DFT results

Cd$_{6}$P$_{3}$As [R-3m, no. 166] | PET-OMat-S (machine-learned potential) | atomic volume: 25.3 A^3/atom
HgZnS2 [P63mc] | PET-MAD-S 1.6 (machine-learned potential) | atomic volume: 22.7 A^3/atom
wurtzite gallium arsenide [P6$_{3}$mc, no. 186] | r²SCAN | atomic volume: 22.7 A^3/atom; vs measured: GaAs (F-43m): volume = 22.59 Å³/atom (diffraction)
W$_{7}$Mo [C2/m, no. 12], +1.5% (001) biaxial strain | GFN1-xTB (tight binding) | atomic volume: 17.6 A^3/atom